RbNdTe4 (P4/nbm): calculated and measured properties

Volume
- calculated, r2SCAN+rVV10: 36.28 Å³/atom
- calculated, HSE06+D3: 34.17 Å³/atom
- calculated, r²SCAN: 37.32 Å³/atom
- calculated, PBE: 37.75 Å³/atom
- measured: 36.10 Å³/atom (diffraction)